First-principles data

compound; space group; case; method; remark; result; observed
HgP₂ (mercury phosphide); P6₃/mmc; (0001) in-plane biaxial strain of +3%, no out-of-plane cell relaxation; HSE06+D3; -; computed Eg 0.6 eV; -
ScAl₂B₆ (scandium aluminum boride); P6/mmm; -; DFT-r2SCAN; -; computed Eg 0.0 eV; -
CsNa2Sb; R3m; -; SevenNet-0 (machine-learned potential); without LO-TO splitting; ω_max(Γ) 159 1/cm; -
Nb₅Te₂ (niobium telluride); I4/mmm; -; r2SCAN+D3(BJ); -; DOS within ~0.2 eV of EF 0.795 states/eV per atom; -
Cd6BeS3Te4; R3m; at 8 GPa; DFT-HSE06; -; cell volume per atom 26 Å3/atom; -
C8O4Se2; Pnnm; -; r2SCAN+D3(BJ); -; computed Eg 1.4 eV; -
Hf₅ZrGa₂O₂ (hafnium zirconium gallium oxide); Amm2; -; HISS; -; cell volume per atom 16 Å3/atom; -
TlCoCl₃ (thallium cobalt chloride); P6₃/mmc; all spins aligned parallel; AM05; -; maximum atom-resolved spin moment 2.417 Bohr magnetons; -
MnRhCoAl intermetallic; P4̄3m; -; PBEsol+DMFT; -; "largest long-lived d-shell local moment in the paramagnetic state 3.686 Bohr magnetons; largest instantaneous d-electron local moment 3.830 Bohr magnetons"; -
Li₂Ta₂Se₃S; P3m1; -; DFT-HSE06; -; computed lowest direct bandgap 1.715 eV; -
Ti₃N₄ (titanium nitride); Pnma; with the lattice vectors of Zr₃N₄; DFT-r2SCAN; doubtful: a control may not isolate what it is meant to, or may not be quite as described; computed lowest direct bandgap 1.146 eV; -
C₈H₁₄O₄; P1; at 1.5 GPa; PET-OMAD-S+D3(BJ) (machine-learned potential); -; cell volume per atom 7 Å3/atom; C8H14O4 (P1) at ambient pressure: volume 8.53 Å³/atom (296 K, diffraction)
TiW₂Al₅ intermetallic; P4/mmm; -0.5% axial strain in the [110] direction; optB88-vdW; -; DOS within ~0.2 eV of EF 0.611 states/eV per atom; -
InScN₂ (indium scandium nitride); P3m1; -; r2SCAN+rVV10; -; effective mass of electrons 0.17 m_0; -
Ge5Se4Te; I4/mmm; -; PET-OMat-S (machine-learned potential); -; wavenumber of the lowest-lying optical phonon at the Brillouin zone centre (negative if imaginary) -108.3 1/cm; -
K₄BeAsP; R3m; -; DFT-HSE06; -; "density ρ 1.922 g/cm3; mean nearest-neighbor separation 2.771 Å; length of lattice vector a 5.638 Å; c-axis length 25.54 Å; mean first-shell distance ⟨R⟩ for the K site 3.814 Å"; -
Ag₃Ge (silver germanide); Pmmn; -; BEEF-vdW; doubtful: it includes the strain energy of another functional's geometry; formation enthalpy 0.1 eV per atom; -
LaSnO₂Br; Cm; -; N12; doubtful: it includes the strain energy of another functional's geometry; ΔE vs. I4mm order 19.04 meV atom⁻¹; -
La2Cd2Ge; Cmcm; -1.5% uniaxial strain along [100]; DFT-r2SCAN; -; "length of lattice vector a 4.236 Å; b-axis length 28.62 Å; c-axis length 4.661 Å; density ρ 6.763 g/cm3; mean nearest-neighbor separation 2.955 Å; shortest bond length from Cd to its first coordination sphere 2.721 Å"; -
TiTaNbCo intermetallic; F4̄3m; -; RPA@r2SCAN; -; formation enthalpy 0.0 eV per atom; -
Ca₂NiAu₃Ga₄ intermetallic; P4̄m2; (100) plane strained biaxially by +3.6%; WC; -; computed Eg 0.0 eV; -
Zr2Au2C; R-3m; -; DFT-HSE06; -; "single-crystal elastic constant C33 234.2 GPa; single-crystal elastic constant C44 69.47 GPa; νH 0.302; polycrystalline longitudinal sound velocity 4.461 km/s; shear sound speed (polycrystalline) 2.375 km/s; θD from the mean sound velocity 305.1 K"; -
Nb₁₀Sn₇ intermetallic; P3̄1m; with the lattice vectors of Nb₁₀Pb₇; DFT-r2SCAN; -; "DOS within ~0.4 eV of EF 0.584 states/eV per atom; Voigt–Reuss–Hill shear modulus 46.51 GPa; VRH-averaged elastic modulus E 118.8 GPa; single-crystal elastic constant C11 176.4 GPa; single-crystal elastic constant C12 80.04 GPa; single-crystal elastic constant C13 57.04 GPa"; -
CH₃SiNO; Pnma; at 2 GPa; evGW0@r2SCAN; -; computed lowest direct bandgap 9.128 eV; -
Hf3VFe4; P4/mmm; -; PBEsol+SOC; -; "DOS within ~0.2 eV of EF 0.704 states/eV per atom; maximum atom-resolved spin moment 0.705 Bohr magnetons; largest single-atom μ_orb (magnitude) 0.016 Bohr magnetons"; -
HfN (hafnium nitride); P6₃/mmc; -1.5% axial strain in the [0001] direction; r2SCAN+rVV10; -; computed Eg 0.0 eV; unstrained HfN (Fm-3m): band gap 0 eV (a metal, no gap)
Pb₃SnSe₃Te; Amm2; -; N12; -; formation enthalpy -0.4 eV per atom; -
ScCuO₃ (scandium copper oxide); R3̄c; with the lattice vectors of GdCuO₃; DFT-PBEsol; -; DOS within ~0.2 eV of EF 0.312 states/eV per atom; -
GaAl₂N₃ (gallium aluminum nitride); Imm2; -; DFT-r2SCAN; -; computed Eg 3.8 eV; GaAl2N3 (alloy, P63mc): band gap 4.87 eV (film, optical transmittance and reflectance)
TiNb4Mo; F-43m; on the lattice of TiV4Mo; DFT-HSE06; -; "DOS within ~0.2 eV of EF 0.549 states/eV per atom; Voigt–Reuss–Hill shear modulus 80.40 GPa; VRH-averaged elastic modulus E 226.4 GPa; single-crystal elastic constant C11 525.2 GPa; single-crystal elastic constant C12 350.6 GPa; single-crystal elastic constant C44 76.09 GPa"; -
ZrTiSn₂Se₂ (zirconium titanium tin selenide); P4mm; -; PBEsol+DMFT; -; "largest long-lived d-shell local moment in the paramagnetic state 0.300 Bohr magnetons; largest instantaneous d-electron local moment 1.628 Bohr magnetons; quasiparticle mass enhancement 1/Z 1.219"; -
C₁₄H₆Mn₂O₆; P1̄; -; LDA+U; -; computed lowest direct bandgap 2.776 eV; -